Calculated properties

As measured, AgGaSe2 (I-42d) has a band gap of 1.8 eV (chalcopyrite, 298 K, direct). We ran PBE on chalcopyrite AgGaSe$_{2}$ (I$\bar{4}$2d) and found that its computed band gap is 0.22 eV.

We ran revPBE+D3 on a freestanding sheet of BiSbSeTe$_{2}$ (R3m) (1-layer slab) (remark: doubtful) and found that its valence band maximum below the vacuum level is 5.25 eV.

We ran LAK on Na$_{3}$Cl$_{2}$Br (P$\bar{6}$m2) and found that its computed lowest direct bandgap is 4.599 eV.

In experiments on TiSi2 (Fddd), the work function is 4 eV. When the (001) C54 TiSi$_{2}$ surface (Fddd) (t$_{film}$ = 8.6 Å) is calculated with LDA, the E$_{vac}$ − E$_{F}$ is 3.92 eV.

In experiments on La2O3 (P-3m1), the band gap is 6.0 eV (approximate). We ran HSE06@PBE on hexagonal La2O3 (P-3m1) and found that its computed band gap is 5.69 eV.

We ran PBEsol on the (11-20) surface of MgHgSe2 (R3m) (8.6 Å film) and found that its conduction band minimum below the vacuum level is 4.44 eV.

We ran PET-MAD-S 1.6 (machine-learned potential) on a neutral Te monovacancy in Pt$_{2}$SSe$_{2}$Te (Cm) (36-atom simulation cell, with respect to the elemental phases) (remark: doubtful: it relaxed to a cell whose proportions differ from the given one's by over 8%) and found that its defect formation enthalpy ΔH$_{f}$ is 2.03 eV.

We ran PBE on the (11$\bar{2}$0) ScInAlN$_{3}$ surface (P3m1) (t$_{film}$ = 7.8 Å) and found that its conduction band minimum below the vacuum level is 3.47 eV.

We ran HSE06@PBE on a freestanding sheet of Janus SnSSe (2-layer) (remark: doubtful) and found that its conduction band minimum below the vacuum level is 5.38 eV.

When the (110) HfReS$_{2}$Te$_{2}$ surface (Imm2) (t$_{film}$ = 10.5 Å) is calculated with PBE, the valence band maximum below the vacuum level is 4.60 eV.

When the (0001) CoNi$_{2}$ surface (P$\bar{3}$m1) (t$_{film}$ = 6.0 Å) is calculated with r²SCAN, the electronic density of states near the Fermi level (within about 0.2 eV) is 0.876 states/eV per atom, the spin polarisation in the vicinity of the Fermi level is -67.70 % and the maximum atom-resolved spin moment is 1.903 μB.

We ran PBE+D3(BJ) on a freestanding sheet of Hf$_{2}$ZrSe$_{6}$ (C2/m) (2-layer) and found that its computed band gap is 0.35 eV.

When SrPbNiWO$_{6}$ (F$\bar{4}$3m) is calculated with PET-OMat-S (machine-learned potential), the bulk elastic modulus is 138 GPa.

We ran PBE on a neutral vacancy in Co (I4/mmm) (+2.4% biaxial strain in the (001) plane, 27-atom supercell) and found that its electronic density of states near the Fermi level (within about 0.4 eV) is 1.157 states/eV per atom, its spin polarisation in the vicinity of the Fermi level is -72.84 %, its total spin magnetic moment of the cell is 44.09 μB and its maximum atom-resolved spin moment is 1.823 μB.

We ran r2SCAN+D4 on the (100) KAg$_{2}$AsO$_{4}$ surface (I$\bar{4}$2m) (t$_{film}$ = 11.8 Å) and found that its surface energy γ is 0.51 J m⁻².

We ran PBEsol on a (010) slab of WRuO$_{4}$ (thickness ≈ 14 Å, indexed as {110} in the underlying tetragonal cell) and found that its E$_{vac}$ − E$_{F}$ is 5.30 eV.

In experiments on Nb2O5 (C2/c), the volume is 11.91 Å³/atom (diffraction). When Nb$_{2}$O$_{5}$ (Pbam) is calculated with SevenNet-0 (machine-learned potential) (remark: doubtful: it relaxed to a cell whose proportions differ from the given one's by over 8%), the volume per atom is 18.9 Å³ per atom.

We ran MS2 on a neutral As monovacancy (next to 3 Ga and 1 In) in InGaAsSb (Pm) (32-atom simulation cell, with respect to the elemental phases) (remark: doubtful: it includes the strain energy of another functional's geometry) and found that its defect formation enthalpy ΔH$_{f}$ is 2.54 eV.

When ordered TiGe$_{0.5}$Si$_{1.5}$ (C2) is calculated with PW91, the electronic density of states near the Fermi level (within about 0.4 eV) is 0.363 states/eV per atom.

We ran PBEsol on a (001) slab of TiRuSi (thickness: approx. 7 Å, indexing: ordered cell) and found that its E$_{vac}$ − E$_{F}$ is 3.42 eV.

Experiment gives PbI2 (P-3m1) a formation enthalpy of -175.5 kJ/mol, or -0.6063 eV/atom (standard enthalpy quoted from a thermochemical table). We ran MACE-MPA-0 (machine-learned potential) on PbI$_{2}$ (P4$_{2}$/mnm) and found that its formation energy per atom is -0.79 eV/atom.

When Al substituting for Si (site 3 of 4) in GeSi2C3 (P3m1) (25% Al) is calculated with PBE, the unit-cell parameter a is 3.165 Å, the unit-cell edge length c is 15.82 Å, the avg. dopant–NN distance (4 neighbors) is 2.011 Å and the volume change per atom is 2.871 %.

We ran HSE03 on a neutral Ge monovacancy (site 4 of 5) in ordered Si$_{0.5}$Ge$_{2.5}$N$_{4}$ (Pm) (28 atoms/cell) and found that its computed width of the largest electronic gap close to E$_{F}$ is 1.396 eV, its computed electronic gap between occupied and empty levels is 0.663 eV, its total spin magnetic moment of the cell is 4 μB and its maximum atom-resolved spin moment is 0.625 μB.

We ran revTPSS on the (001) rutile HfO$_{2}$ surface (t$_{film}$ = 6.4 Å) (remark: doubtful: it includes the strain energy of another functional's geometry) and found that its surface energy γ is 1.67 J m⁻².